First-principles data

SrAg$_{2}$GeS$_{3}$Se (space group P1)
functional: HSE
unit-cell edge length a: 6.251 Å
unit cell dimension b: 6.277 Å
length of lattice vector c: 6.266 Å
theoretical density: 4.838 g cm⁻³
nearest-neighbor distance averaged over all atoms: 2.421 Å

W$_{4}$IrPtNi$_{2}$Al$_{8}$ (space group Fmm2)
functional: GGA-PBEsol
remark: doubtful: two programs disagree under PBEsol
optical extinction coefficient at a wavelength of 589 nm: 3.501

GdMn$_{2}$Si$_{2}$ (space group I4/mmm), (001) biaxial strain, ε = +1.6%
functional: GGA-PBEsol
mean density of states in a window of roughly ±0.2 eV centred on E$_{F}$: 0.545 states/eV per atom
spin polarization near the Fermi level: -15.92 %
largest atomic spin magnetic moment: 6.769 μB
strain energy: 5.548 meV atom⁻¹
mean in-plane stress σ$_{∥}$ (positive = tensile): 3.595 GPa

YAlTa$_{2}$O$_{8}$ (space group P2)
functional: r²SCAN+rVV10
average electron effective mass: 2.17 m₀

Y$_{2}$NbVO$_{8}$ (space group I$\bar{4}$m2), (110) biaxial strain, ε = -0.5%
functional: GGA-PBEsol
strain energy: 0.438 meV atom⁻¹
mean in-plane stress σ$_{∥}$ (positive = tensile): -0.915 GPa

CrB-type manganese monoboride, (010) biaxial strain, ε = -1.6%
functional: HISS
net magnetic moment μ: 1.32 μB per atom
experiment: unstrained MnB (Cmcm): saturation moment per atom 0.77 μB (10 K, vibrating-sample magnetometry)

LiNbO3-type ZnGeO3 (space group R3c), -0.8% biaxial strain in the (11-20) plane
functional: r²SCAN
strain along the (11$\bar{2}$0) plane normal: 0.561 %

Cu$_{4}$AuIn (space group C2/m)
functional: r²SCAN
mean density of states in a window of roughly ±0.2 eV centred on E$_{F}$: 0.288 states/eV per atom

W$_{2}$RuCo$_{2}$Si$_{4}$ (space group P3m1)
functional: PET-OMat-S (machine-learned potential)
ΔE$_{f}$: -0.18 eV per atom

Chevrel-phase NpMo$_{6}$Se$_{8}$, (0001) biaxial strain, ε = +1.5%
functional: GGA-PBEsol
volume per atom: 19.9 Å³/atom

Al$_{3}$Y$_{3}$AgCuIn (space group P$\bar{6}$)
functional: r²SCAN
mean density of states in a window of roughly ±0.2 eV centred on E$_{F}$: 0.367 states/eV per atom

Hf6C2B (space group P-31c)
functional: r²SCAN
ΔE$_{f}$: -0.65 eV per atom

NdOAt (space group P4/nmm)
functional: r²SCAN+D3(BJ)
net magnetic moment μ: 1.00 μB per atom

Sr$_{2}$CuSb$_{2}$O$_{8}$ (space group C2/m)
functional: DFT-LDA
remark: doubtful: it includes the strain energy of another functional's geometry
ΔE$_{f}$: -1.86 eV per atom

Ac$_{2}$SeTeBr$_{2}$ (space group P$\bar{3}$m1)
functional: r²SCAN
directionally averaged hole effective mass (harmonic mean): 0.394 m₀

CuCr$_{5}$Se$_{8}$ (space group F$\bar{4}$3m)
functional: M06-SX
largest atomic spin magnetic moment: 3.717 μB